DFT results

[SevenNet-0 (machine-learned potential)] ScHfTaO6 (P-31c): E_f = -3.3 eV per atom
[DFT-r2SCAN] TiTe3Se (Ama2), on the lattice of HfTe3Se: θD from elastic constants = 198.6 K
[N12] NiCu2Ir (No. 139): magnetization M = 0.1 μ_B/atom
[B3LYP] Al2In2BP5 (No. 8), (010) biaxial strain, ε = +2.4%: theoretical Eg^dir = 2.079 eV
[HSE06+D3(BJ)] C4H10N2S4 (No. 14), applied [010]–[001] shear of +1.5%: theoretical band gap = 1.3 eV
[rMS-RPBEl] AuPd2Pt (No. 123), (001) biaxial strain, ε = +2% (remark: doubtful): E_strained − E_unstrained = 4.501 meV/atom
[DFT-r2SCAN] NbLu3O7 (No. 63), lattice parameters set to La3NbO7 values: ⟨dNN⟩ = 2.153 Å, mean first-shell distance ⟨R⟩ for the Lu site = 2.496 Å
[MACE-MPA-0 (machine-learned potential)] Cu2Au3 (No. 164): lowest optical-branch frequency at the BZ center (negative for an imaginary mode) = 62.27 cm-1
[DFT-r2SCAN] cesium hexafluorotantalate (No. 166): average volume per atom = 19 Å3/atom
[rev-vdW-DF2] Zr2TiS5Se (No. 8), (001) biaxial strain, ε = -0.75%: average volume per atom = 22 Å3/atom
[DFT-PBEsol] TiHfSiGe (No. 11), (001) biaxial strain, ε = +0.8%: N(E) within ~0.2 eV of EF = 0.373 states/eV per atom, E_strained − E_unstrained = 1.563 meV/atom, mean in-plane stress (negative in compression) = 1.970 GPa
[RPA@r²SCAN] CuAu2P (No. 123): E_f = 0.3 eV per atom
[DFT-PBEsol] mercury(II) molybdate (No. 15): E_f = -1.5 eV per atom
[PET-OMat-S (machine-learned potential)] Al5In2As4Sb3 (No. 160): average volume per atom = 28 Å3/atom
[DFT-PBEsol] Zn2HgCdS4 (No. 121), -2% strain applied along the [001] axis: average volume per atom = 22 Å3/atom
[PET-OMAD-S (machine-learned potential)] silver bismuth telluride (No. 166), starting from the R-3m structure: average volume per atom = 28 Å3/atom; vs measured: AgBiTe2 (P-3m1): volume = 29.89 Å³/atom (diffraction)
[DFT-r2SCAN] Sc4PAsBi2 (Cmmm), P2/m order with 62% unlike pairs: E − E(P2/m order, 46% unlike pairs) = 106.9 meV/atom
[MACE-MPA-0 (machine-learned potential)] Ti5C4O (No. 166): Hill-averaged shear modulus GH = 165.3 GPa, Young's modulus (Voigt–Reuss–Hill average) = 404.1 GPa, C11 = 483.9 GPa, C12 = 127.7 GPa, C13 = 130.3 GPa, C33 = 440.6 GPa
[DFT-r2SCAN] Co4VSc3 (No. 123): E_f = -0.2 eV per atom
[DFT-r2SCAN] Sn3Ni3Au (No. 8): average volume per atom = 17 Å3/atom
[r²SCAN+SOC] AlAg4Sc5 (No. 123), (100) biaxial strain, ε = +1.5%: N(E) within ~0.2 eV of EF = 0.649 states/eV per atom
[DFT-r2SCAN] Ca3PBrCl2 (P4/mmm): average volume per atom = 27 Å3/atom
[DFT-r2SCAN] Cs2RhBr5 (P4/mmm) (remark: doubtful): N(E) within ~0.2 eV of EF = 1.089 states/eV per atom
[DFT-PBEsol] SnNiPd2 (No. 123): density ρ = 11.03 g/cm³, ⟨dNN⟩ = 2.747 Å, cell parameter a = 3.891 Å, c-axis lattice parameter = 3.879 Å, ⟨d⟩ from the Ni site to its 12 NNs = 2.749 Å
[mTASK] Ba3SnO4 (Amm2): mh* (harmonic average over directions) = 0.720 m0, median optical excitation energy = 9.287 eV
[PET-OMat-S (machine-learned potential)] AuCuFe2O4 (P-6m2), -1.2% biaxial strain in the (0001) plane: average volume per atom = 12 Å3/atom
[DFT-r2SCAN] CuDyOSe (No. 129), (100) biaxial strain, ε = -0.75%: magnetization M = 1.2 μ_B/atom
[SCAN] InAl3Se4 (P63mc): median optical excitation energy = 5.452 eV
[DD-r²SCANH+SOC] C7H8O2Se (P-1): theoretical Eg^dir = 5.024 eV
[DFT-PBEsol] PbZrBa2O6 (No. 12): median optical excitation energy = 7.271 eV
[DFT-r2SCAN] CdMgCa4P2As2 (No. 8), +1% (001) biaxial strain, out-of-plane dimension fixed: average electron effective mass = 0.39 m0
[DFT-HSE06] Pd5TiSi (No. 123): average volume per atom = 15 Å3/atom